First-principles data

When antiperovskite Ba3SnO is calculated with r²SCAN, the energy of formation is -1.64 eV per atom. We ran SG4 on ecandrewsite (ZnTiO3) (remark: without LO-TO splitting) and found that its top optical phonon is 686 cm⁻¹. When trigonal Cu2TiF6 (copper titanium fluoride) (space group P-31m) is calculated with PBEsol, the energy of formation is -2.26 eV per atom. When tetragonal Ta-Rh-Co-Zn compound TaRhCoZn (space group I-4m2) is calculated with MACE-MPA-0 (machine-learned potential), the elastic constant C44 is 104.1 GPa, the Poisson's ratio (Hill average) is 0.351, the longitudinal speed of sound in a polycrystal is 5.154 km/s, the transverse speed of sound in a polycrystal is 2.471 km/s and the elastic Debye temperature is 343.3 K. We ran HSE06 on Sc2Se (space group P4/nmm) (on the lattice of Sc2S) (remark: without LO-TO splitting) and found that its top optical phonon is 278 cm⁻¹. When orthorhombic WVC2 (tungsten vanadium carbide) (space group Pmm2) is calculated with HISS (remark: without LO-TO splitting), the top optical phonon is 678 cm⁻¹. When LaInAl3 (space group I4mm) is calculated with HSE06, the bulk modulus is 68 GPa. We ran r2SCAN+rVV10 on MgHg2Zn2Se5 (space group I-4m2) and found that its hole mass (harmonic mean over directions) is 0.213 m_e. We ran r2SCAN+D3(BJ) on HfSiO4 (space group I41/amd) and found that its static permittivity is 11.5. In experiments on it, the static permittivity is 9.71 (powder, LCR meter at 1 MHz). When tetragonal Ir-In-Al compound Ir5InAl4 (space group P4/mmm) is calculated with PBEsol, the resistivity at 300 K is 6.8 μΩ cm. We ran PBEsol on rhombohedral LuScO2 (lutetium scandium oxide) (space group R-3m) and found that its volume is 15.6 Å³ per atom. When YTiF6 (space group Fm-3m) is calculated with r2SCAN+rVV10, the net moment is 0.12 μB per atom.